First-principles data

Experimentally, Fe3GeTe2 (P63/mmc) has a saturation moment per atom of 0.7391 μB (2 K, vibrating-sample magnetometry). According to TM, FGT (Fe₃GeTe₂) [No. 194] has a net magnetic moment of 1.08 μB per atom.
According to r2SCAN, MnHg7S8 [P-4m2] (far pair) has a net spin moment of the cell of 9.93 μB, a largest spin moment on one atom of 4.330 μB and an interaction energy of the pair (negative for attraction) of 0.003 eV.